First-principles data

DFT-PBEsol predicts that stannite CdCu2SnTe4 (+2.4% (001) biaxial strain) has a unit cell dimension a of 6.339 Å, a c-axis lattice parameter of 11.87 Å, a density ρ of 6.048 g/cm³, an average nearest-neighbour interatomic distance of 2.633 Å, a shortest Cd–neighbor distance in the first coordination shell of 2.826 Å and a maximum first-shell Cd–neighbour separation r_max of 2.826 Å. In experiments on unstrained CdCu2SnTe4 (I-42m), a = 6.2 Å. In experiments on unstrained CdCu2SnTe4 (stannite, I-42m), the density is 6.127 g/cm³ (300 K, X-ray). DFT-PBEsol gives Ag4Au (R-3m) a unit cell dimension a of 2.873 Å, a c-axis lattice parameter of 34.99 Å, a density ρ of 12.51 g/cm³ and an average nearest-neighbour interatomic distance of 2.856 Å. DFT-PBE predicts that C2SiTi (P6_3mc) has a unit cell dimension a of 3.237 Å, a c-axis lattice parameter of 10.42 Å, a density ρ of 3.511 g/cm³, an average nearest-neighbour interatomic distance of 1.925 Å, a shortest C–neighbor distance in the first coordination shell of 1.886 Å and a maximum first-shell C–neighbour separation r_max of 2.120 Å. DFT-PBEsol gives Na6CSe (P-6m2) a unit cell dimension a of 4.866 Å, a c-axis lattice parameter of 8.746 Å, a density ρ of 2.120 g/cm³ and an average nearest-neighbour interatomic distance of 2.659 Å. DFT-PBE gives perovskite-type CMn4 (Pm-3m) (remark: doubtful) a unit cell dimension a of 3.772 Å, a density ρ of 7.169 g/cm³, an average nearest-neighbour interatomic distance of 2.042 Å, a shortest Mn–neighbor distance in the first coordination shell of 1.886 Å and a maximum first-shell Mn–neighbour separation r_max of 2.667 Å. In experiments on it, a = 3.873 Å (X-ray powder diffraction). DFT-PBEsol gives Al2LuO6Y (P-3m1) (at 10 GPa) a unit cell dimension a of 3.340 Å, a c-axis lattice parameter of 11.22 Å, a density ρ of 6.338 g/cm³, an average nearest-neighbour interatomic distance of 1.896 Å, a shortest O–neighbor distance in the first coordination shell of 1.789 Å and a maximum first-shell O–neighbour separation r_max of 1.928 Å. DFT-PBEsol gives Ba2O6SnTi (P4/mmm) a unit cell dimension a of 4.060 Å, a c-axis lattice parameter of 8.086 Å, a density ρ of 6.694 g/cm³, an average nearest-neighbour interatomic distance of 2.164 Å, a shortest O–neighbor distance in the first coordination shell of 1.950 Å and a maximum first-shell O–neighbour separation r_max of 2.093 Å. DFT-PBE predicts that a two-dimensional structure of PtS4Sn has a unit cell dimension a of 3.638 Å, a b-axis length of 6.284 Å, an average nearest-neighbour interatomic distance of 2.440 Å, a thickness between the outermost atoms of 2.811 Å, a shortest S–neighbor distance in the first coordination shell of 2.410 Å and a maximum first-shell S–neighbour separation r_max of 2.586 Å.